DFT results

Compound & Space group & Method & Remark & Result & experimental value \\
\hline
Ca2TiVO6 & P21/m, no. 11 & r2SCAN+U & - & pressure derivative of the band gap -8.6 meV/GPa; theoretical change in band gap per unit volumetric strain 1.64 eV; theoretical volume deformation potential of the minimum direct band gap 1.92 eV; d ln μ/d ln V of the magnetic moment μ 0.53; modulus of hydrostatic compression 190 GPa & - \\
MgSnTeO6 & P321 & r2SCAN & - & pressure derivative of the band gap 47.2 meV/GPa; theoretical change in band gap per unit volumetric strain -6.91 eV; theoretical volume deformation potential of the minimum direct band gap -6.86 eV; modulus of hydrostatic compression 146 GPa & - \\
Cu2ZnSnSe3S & P1, no. 1 & r2SCAN & - & pressure derivative of the band gap 36.7 meV/GPa; theoretical change in band gap per unit volumetric strain -2.46 eV; theoretical volume deformation potential of the minimum direct band gap -2.46 eV; modulus of hydrostatic compression 67.0 GPa & - \\
strontium zirconium oxide (SrZrO3) & Imma, no. 74 & r2SCAN & - & pressure derivative of the band gap 18.2 meV/GPa; theoretical change in band gap per unit volumetric strain -2.92 eV; modulus of hydrostatic compression 160 GPa & SrZrO3 (Pnma): bulk modulus 157 GPa (powder, quoted from McKnight et al. and Knight and Bull) \\
PdGaF6 & P-1 & r2SCAN & - & pressure derivative of the band gap -9.1 meV/GPa; theoretical change in band gap per unit volumetric strain 0.38 eV; theoretical volume deformation potential of the minimum direct band gap 0.06 eV; d ln μ/d ln V of the magnetic moment μ -0.06; modulus of hydrostatic compression 41.5 GPa & - \\
ZnGa2GeN4 & I-42m, no. 121 & r2SCAN & - & pressure derivative of the band gap 33.0 meV/GPa; theoretical change in band gap per unit volumetric strain -6.35 eV; theoretical volume deformation potential of the minimum direct band gap -6.35 eV; modulus of hydrostatic compression 193 GPa & - \\
Sr2TiSnO6 & C2/m, no. 12 & r2SCAN & - & pressure derivative of the band gap 38.4 meV/GPa; theoretical change in band gap per unit volumetric strain -6.69 eV; theoretical volume deformation potential of the minimum direct band gap -6.62 eV; modulus of hydrostatic compression 174 GPa & - \\
Sr4CoO6 & R-3c, no. 167 & r2SCAN+U & - & pressure derivative of the band gap 10.9 meV/GPa; theoretical change in band gap per unit volumetric strain -1.10 eV; theoretical volume deformation potential of the minimum direct band gap -1.05 eV; d ln μ/d ln V of the magnetic moment μ 1.56; modulus of hydrostatic compression 101 GPa & - \\
Tl2PbHfS4 & C2/c, no. 15 & r2SCAN+rVV10 & - & pressure derivative of the band gap -52.0 meV/GPa; theoretical change in band gap per unit volumetric strain 2.54 eV; theoretical volume deformation potential of the minimum direct band gap 1.26 eV; modulus of hydrostatic compression 48.8 GPa & - \\
Cr4SnS8 & F-43m, no. 216 & r2SCAN & - & pressure derivative of the band gap 1.0 meV/GPa; theoretical change in band gap per unit volumetric strain -0.06 eV; theoretical volume deformation potential of the minimum direct band gap -0.37 eV; d ln μ/d ln V of the magnetic moment μ 0.40; modulus of hydrostatic compression 60.0 GPa & - \\
Sr2Cu(AsO4)2 & C2/m, no. 12 & r2SCAN & - & pressure derivative of the band gap 3.2 meV/GPa; theoretical change in band gap per unit volumetric strain -0.20 eV; theoretical volume deformation potential of the minimum direct band gap -0.49 eV; d ln μ/d ln V of the magnetic moment μ 0.07; modulus of hydrostatic compression 61.0 GPa & - \\
NaGdCoWO6 & P21, no. 4 & r2SCAN+U & - & pressure derivative of the band gap -20.1 meV/GPa; theoretical change in band gap per unit volumetric strain 2.88 eV; theoretical volume deformation potential of the minimum direct band gap 2.57 eV; d ln μ/d ln V of the magnetic moment μ 0.02; modulus of hydrostatic compression 143 GPa & - \\
LaMn3Rh4O12 & Im-3, no. 204 & r2SCAN+U & - & pressure derivative of the band gap 13.0 meV/GPa; theoretical change in band gap per unit volumetric strain -2.93 eV; theoretical volume deformation potential of the minimum direct band gap -2.80 eV; d ln μ/d ln V of the magnetic moment μ 0.35; modulus of hydrostatic compression 226 GPa & - \\
perovskite erbium manganite & - & r2SCAN+U & 4f levels left out; 4f moments left out & pressure derivative of the band gap -22.0 meV/GPa; theoretical change in band gap per unit volumetric strain 3.96 eV; theoretical volume deformation potential of the minimum direct band gap 3.91 eV; d ln μ/d ln V of the magnetic moment μ 0.16; modulus of hydrostatic compression 180 GPa & - \\
Ca3Fe2Si3O12 & Ia-3d & r2SCAN+U & - & pressure derivative of the band gap 9.8 meV/GPa; theoretical change in band gap per unit volumetric strain -1.52 eV; theoretical volume deformation potential of the minimum direct band gap -1.54 eV; d ln μ/d ln V of the magnetic moment μ 0.01; modulus of hydrostatic compression 155 GPa & bulk modulus 159 GPa (andradite (garnet), single crystal, single-crystal X-ray diffraction) \\
Al2Sn2S5 & Pna21, no. 33 & r2SCAN & - & pressure derivative of the band gap -116 meV/GPa; theoretical change in band gap per unit volumetric strain 3.06 eV; theoretical volume deformation potential of the minimum direct band gap 3.57 eV; modulus of hydrostatic compression 26.3 GPa & - \\